Calculated properties

chalcopyrite MgSnAs<sub>2</sub> by r2SCAN+rVV10 => lattice thermal conductivity along the a axis at 300 K from the Boltzmann transport equation with r2SCAN 12.90 W m-1 K-1, component of the lattice thermal conductivity tensor along b at 300 K (DFT-r2SCAN, BTE) 12.90 W m-1 K-1, κ<sub>L</sub> along c at 300 K (r2SCAN-BTE) 13.43 W m-1 K-1, cutoff MFP giving half of the total lattice thermal conductivity at 300 K by the BTE with the r2SCAN meta-GGA 281.9 nm, average lattice thermal conductivity κ<sub>L</sub> at 300 K without isotope scattering (Boltzmann transport equation, r2SCAN) 13.33 W m-1 K-1, r2SCAN BTE 4ph share of heat-carrying phonon scattering at T = 300 K 10.7 %
monoclinic Mg<sub>4</sub>VO<sub>5</sub> in C2/m, temperature: 300 by HSE06 hybrid DFT => four-phonon scattering fraction for heat-carrying phonons at 300 K (BTE, HSE06) 6.3 %, MFP below which phonons contribute 50% of κ<sub>lat</sub> at 300 K (HSE06, BTE) 47.0 nm
orthorhombic Sc<sub>3</sub>Bi<sub>2</sub>Se in Fddd by r2SCAN meta-GGA => current spin polarisation (positive for majority spin) 0.00 %, lowest plasma frequency ω<sub>p</sub> along any direction 2.87 eV, largest principal plasma frequency 3.18 eV, resistivity–mean free path product 25.1 10⁻¹⁶ Ω m², best-axis ρλ product 22.9 10⁻¹⁶ Ω m², worst-axis ρλ product 28.8 10⁻¹⁶ Ω m²
rhombohedral ZnIn<sub>4</sub>P<sub>4</sub>S in R3m, carriers: holes by HSE06 with spin-orbit coupling where it matters, at 300 K => hole density-of-states effective mass (HSE06) 0.78 m_0
monoclinic lithium tetrachlorogallate in P2<sub>1</sub>/c by HSE06 hybrid DFT => computed bandgap 6.06 eV
AuPb3 in Pm-3m by r2SCAN meta-GGA => bulk modulus 56 GPa
Mo3Pt2N in P4132 by r2SCAN meta-GGA => bulk modulus 318 GPa
monoclinic MnNi<sub>3</sub>Ga in C2/c by r2SCAN meta-GGA => ΔE<sub>f</sub> -0.28 eV atom⁻¹
Zn4B6O12Se in I-43m by r2SCAN meta-GGA => mean atomic volume 9.8 Å3/atom; vs expt.: volume = 9.85 Å³/atom (100 K, diffraction)
tetragonal Ni<sub>4</sub>Al in I4/m by r2SCAN meta-GGA => net spin moment 0.31 μ_B/atom
triclinic NaErP<sub>2</sub>S<sub>6</sub>(011) surface in P-1 by r2SCAN meta-GGA (remark: 4f levels left out) => ionization energy 6.04 eV
Nd2TiO5 in Pnma by r2SCANh (remark: 4f levels left out) => computed bandgap 4.86 eV